Computed values

MgCu<sub>2</sub>HfTe<sub>4</sub> (No. 121) was studied in HSE06 hybrid DFT (remark: doubtful), where its electron effective mass equals 0.45 electron masses.

Na2InBiBr6 (R3) was studied in r2SCAN meta-GGA, where its lattice constant a equals 7.539 Å, its lattice constant c equals 20.60 Å, its density equals 4.173 g/cm³ and its mean distance to the nearest neighbour equals 2.928 Å.

InGa<sub>2</sub> (No. 139) (under biaxial strain of +2% in the (001) plane) was studied in PET-OMat-S (machine-learned potential), where its volume equals 22.5 Å³ per atom.

SrPbCo<sub>4</sub>C<sub>4</sub> (No. 97) was studied in MACE-MPA-0 (machine-learned potential), where its volume equals 15.8 Å³ per atom.

Within optPBE-vdW, LaAuO<sub>2</sub> (No. 13) is found to have a formation energy of -2.35 eV per atom.

Ga<sub>2</sub>Al<sub>4</sub>N<sub>3</sub>P<sub>3</sub> (No. 8) was studied in HSE06 hybrid DFT, where its volume equals 15.0 Å³ per atom.

urea (CH4N2O) (P-421m) (at 1 GPa) was studied in r²SCAN+D3(BJ), where its hole mass (harmonic mean over directions) equals 4.608 m_e.

Zn<sub>3</sub>STe<sub>2</sub> (No. 21) (under biaxial strain of -1.5% in the (001) plane) was studied in HSE06 hybrid DFT, where its lattice constant a equals 4.180 Å, its lattice constant b equals 6.918 Å, its lattice constant c equals 9.484 Å, its density equals 5.854 g/cm³, its mean distance to the nearest neighbour equals 2.543 Å and its shortest distance from S to its first shell of neighbours equals 2.448 Å.

Within SCAN0, MgZnHg2SeTe3 (Amm2) is found to have a computed band gap of 1.63 eV.

Sc<sub>5</sub>Ta<sub>4</sub>S (No. 139) was studied in HLE17 (remark: doubtful), where its density of states within about 0.2 eV of the Fermi level equals 1.045 states/eV per atom.

Within DFT (PBEsol), ordered Mg<sub>0.75</sub>Zn<sub>0.25</sub>O (No. 47) (under biaxial strain of +2% in the (100) plane) is found to have a lowest optical phonon at the zone centre (negative if imaginary) of 140.1 cm⁻¹, a mean electronic relative permittivity of 3.687 and a long-wavelength refractive index (mean over directions) of 1.920.

Within r2SCAN meta-GGA, CsHgTlCl<sub>6</sub> (No. 149) (+2% uniaxial strain parallel to [11-20]) is found to have an energy relative to the unstrained cell of 0.342 meV/atom and a uniaxial stress, positive in tension of 0.172 GPa.

FeNi5 (Cmmm) was studied in DFT (PBEsol), where its volume equals 10.5 Å³ per atom.

Within SevenNet-l3i5 (machine-learned potential), PdNiSn<sub>2</sub> (No. 99) is found to have a lowest optical phonon at the zone centre (negative if imaginary) of 32.69 cm⁻¹.

Within DFT (PBEsol), YCoNiAs<sub>2</sub> (No. 129) is found to have a density of states within about 0.2 eV of the Fermi level of 0.504 states/eV per atom.

Within PET-OMat-S (machine-learned potential), Bi<sub>5</sub>SnS<sub>5</sub> (No. 12) (remark: without LO-TO splitting) is found to have a highest zone-center phonon of 222 cm⁻¹.

Within r2SCAN meta-GGA, TiTa2Mo5 (I4/mmm) is found to have a density of states within about 0.2 eV of the Fermi level of 0.767 states/eV per atom.

Within r²SCAN+D3(BJ), tellurite (TeO<sub>2</sub>) (+0.8% uniaxial strain parallel to [001]) is found to have a computed smallest direct gap of 2.570 eV. Measurements on unstrained TeO2 (Pbca) find an optical gap of 3.7 eV (optical absorption).

Within HISS, ordered Hf<sub>0.5</sub>Zr<sub>0.5</sub>CoNiZn (No. 115) is found to have a computed band gap of 0.00 eV.

Mg5Co6Al (Immm) was studied in HSE06 hybrid DFT (remark: doubtful: the cell isn't fully relaxed), where its formation energy equals 0.04 eV per atom.

Within r2SCAN meta-GGA, RuTi<sub>4</sub>Al<sub>5</sub> (No. 123) is found to have a volume of 15.6 Å³ per atom.

orthorhombic SiSe<sub>2</sub> was studied in DFT-LDA, where its lowest optical phonon at the zone centre (negative if imaginary) equals 49.27 cm⁻¹.

Sr2TiBiO6 (R-3) was studied in r2SCAN meta-GGA, where its volume equals 13.8 Å³ per atom.

VMnGaC (No. 186) was studied in MACE-MPA-0 (machine-learned potential), where its lowest optical phonon at the zone centre (negative if imaginary) equals 91.57 cm⁻¹.

Within LAK, Ge2ZrTiO6 (Pm) (remark: doubtful: it includes the strain energy of another functional's geometry) is found to have a formation energy of -2.57 eV per atom.

Within r²SCAN+D3(BJ), ordered NbW<sub>0.5</sub>Mo<sub>0.5</sub>Se<sub>4</sub> (No. 25) (+2.25% uniaxial strain parallel to [100]) is found to have a lattice constant a of 3.455 Å, a lattice constant b of 12.88 Å, a lattice constant c of 5.813 Å, a density of 7.045 g/cm³, a mean distance to the nearest neighbour of 2.555 Å and a shortest distance from Nb to its first shell of neighbours of 2.574 Å.

Ge3SeTe2 (Pmmn) (-1.2% uniaxial strain along [100]) was studied in DFT (PBEsol), where its volume equals 24.3 Å³ per atom.

Within HISS, hcp Ar (No. 194) (P = 1 GPa) is found to have a computed band gap of 11.35 eV. As measured, Ar (fcc, Fm-3m) at ambient pressure has a band gap of 14.2 eV.

Sr<sub>2</sub>AgAuO<sub>4</sub> (No. 12) was studied in HSE06 hybrid DFT, where its computed smallest direct gap equals 3.058 eV.

Within PET-MAD-S 1.6 (machine-learned potential), AuCu<sub>2</sub>GaTe<sub>4</sub> (No. 38) is found to have a volume of 27.4 Å³ per atom.

LaPt<sub>2</sub>As (No. 122) was studied in r²SCAN-L, where its volume equals 25.0 Å³ per atom.

Within DFT (PBEsol), Y<sub>3</sub>RhAgPdGa<sub>3</sub> (No. 174) (-1.5% uniaxial strain parallel to [11-20]) is found to have a volume of 19.2 Å³ per atom.